Simulation summary

formula & space group & system & method & remark & result & expt. \\
\hline
eta-carbide-type Ti4Cu2O & - & Zn substitutional on Cu, 1 in 8 & r²SCAN+rVV10 & - & density of states within about 0.4 eV of the Fermi level 0.648 states/eV per atom; spin polarisation near the Fermi level -18.51 %; net spin moment of the cell 7.075 μB; largest spin moment on one atom 0.469 μB & - \\
zirconium niobium antimonide ZrNbSb & Fmmm, no. 69 & - & HSE06 & - & calculated band gap 0.00 eV & - \\
Cu3AgO4 & Pmmm & - & rSCAN & - & density of states within about 0.4 eV of the Fermi level 0.522 states/eV per atom & - \\
FeCo4 intermetallic & I4/m, no. 87 & - & PET-OMat-S (machine-learned potential) & - & volume 11.2 Å³ per atom & - \\
Cs3AlGa2Bi3H3 & R3, no. 146 & - & SevenNet-l3i5 (machine-learned potential) & - & volume 32.3 Å³ per atom & - \\
ilmenite NiTiO3 & - & Sc substitutional on Ni, 12.5% Sc & r2SCAN & not the ground state & lattice constant a 5.040 Å; lattice constant c 13.83 Å; mean distance from the doped site to its 6 nearest neighbours 2.103 Å; change in volume per atom 1.401 % & - \\
yttrium manganese germanide YMnGe & P4/nmm, no. 129 & (101) slab, 10.3 Å film & PBEsol & - & mean distance to the nearest neighbour 2.529 Å; distance between the film's outermost nuclei 9.795 Å; shortest distance between two atoms 2.332 Å & - \\
potassium gold chloride KAuCl4 & P2_1/c, no. 14 & - & r2SCAN & - & volume 28.5 Å³ per atom & volume = 27.61 Å³/atom (diffraction) \\